Compound, Space group, Functional, Formation energy from the elements [eV atom⁻¹], experiment
green phase BaEr2CuO5, -, RPBE, -2.54, -
rhombohedral TlBiTe2, No. 166, rev-vdW-DF2, -0.29, -
bixbyite In2O3, No. 206, vdW-DF2, -1.72, "formation enthalpy = -930.9 kJ/mol, or -1.93 eV/atom (298 K)"
tetragonal Ba3InS4Cl, No. 140, RPBE, -1.73, -
cubic Cr23C6, No. 225, rev-vdW-DF2, -0.11, "formation enthalpy = -328.4 kJ/mol (cubic, 298 K)"
chalcopyrite ZnSiAs2, -, r²SCAN+rVV10, -0.27, "formation enthalpy = -92.9 kJ/mol, or -0.241 eV/atom"
rhombohedral Ca2N, No. 166, AM05, -0.76, -
hexagonal K2ReH9, No. 189, revPBE+D3, -0.26, -
cubic Ni2NbAl, No. 225, PBE+D3, -0.46, -
double perovskite Ca2AlTaO6, -, RPBE, -2.87, -
AgTaO3, R3c, DFT (PBE), -1.98, -
3R-InSe, -, vdW-DF-cx, -0.47, "formation enthalpy = -118 kJ/mol, or -0.6115 eV/atom (rhombohedral, 298 K)"
monoclinic ZrO2, No. 14, vdW-DF3-opt2, -3.67, "formation enthalpy = -258.2 kcal/mol, or -3.732 eV/atom (baddeleyite)"
hexagonal Eu9MgB20O41S2, No. 176, r²SCAN+D3, -2.90, -
monoclinic Tl2Hg3Se4, No. 15, r²SCAN0, -0.41, -
hexagonal InGaO3, -, PBE+D3, -1.77, -
RhGe, Pnma, r²SCAN0, -0.79, formation enthalpy = -110 kJ/mol (by direct synthesis calorimetry)
B11 ZrAg, P4/nmm, optB86b-vdW, -0.15, -
YAG (Y3Al5O12), No. 230, r²SCAN+D3, -3.62, "formation enthalpy = -7177 kJ/mol (298 K, calorimetry)"
rock salt CsF, -, BEEF-vdW, -2.79, "formation enthalpy = -553.4 kJ/mol, or -2.868 eV/atom (298.15 K, evaluated thermochemical data)"
tetragonal ZnMn2O4, No. 141, RPBE, -1.52, "formation enthalpy = -1337 kJ/mol (hetaerolite, 298.15 K)"
rynersonite (CaTa2O6), -, HSEsol, -3.19, -
Heusler Ru2TiSn, Fm-3m, RPBE, -0.53, -
ilmenite (FeTiO3), -, r2SCAN meta-GGA, -2.56, formation enthalpy = -288.5 kcal/mol (ilmenite)